BaSi, (001)-cut slab, about 10 Å thick, with Ca for the outermost Ba by PBEsol -> calculated energy gap 0.00 eV
AlBAs2(11-20) surface (R3m), 9.3 Å film by r2SCAN -> calculated energy gap 0.68 eV
cubic GaP(110) surface, 11.7 Å film by PBE0@PBE -> calculated energy gap 2.50 eV [lab value: GaP (F-43m): band gap = 2.3 eV (p-type)]
MgSn5O6 (Cm), 2D sheet, 2 layers by LDA -> calculated energy gap 1.52 eV
Sb2Te3 (R-3m), 2D sheet, 2 layers by rSCAN -> calculated energy gap 0.51 eV [lab value: bulk Sb2Te3 (R-3m): band gap = 0.3 eV (300 K)]
MgZn3Si4N8 (P1) by optB88-vdW -> calculated energy gap 3.36 eV
Cd2SSe (R3m), (11-20) surface, 8.4 Å film by PBE+D3(BJ) -> calculated energy gap 1.62 eV
ordered Cd0.25Zn0.75O(11-20) surface (P3m1), 6.6 Å film by HSE06@PBE -> calculated energy gap 2.66 eV [lab value: Cd0.25Zn0.75O (alloy, P63mc): band gap = 2.46 eV (film, near-band-edge luminescence)]
Zr4NbC3N2 (Imm2) by rSCAN -> calculated energy gap 0.00 eV
Sb2Se3 (Pnma), 2D sheet, 3 layers by HSE06@PBE -> calculated energy gap 1.23 eV [lab value: bulk Sb2Se3 (orthorhombic, Pnma): band gap = 1.2 eV]
ordered In0.5Ga0.5Se (R3m), 2D sheet, 2 layers by HSE06@PBE -> calculated energy gap 1.64 eV
Al5InAs6(010) surface (Cm), 12.2 Å film by PBEsol -> calculated energy gap 0.92 eV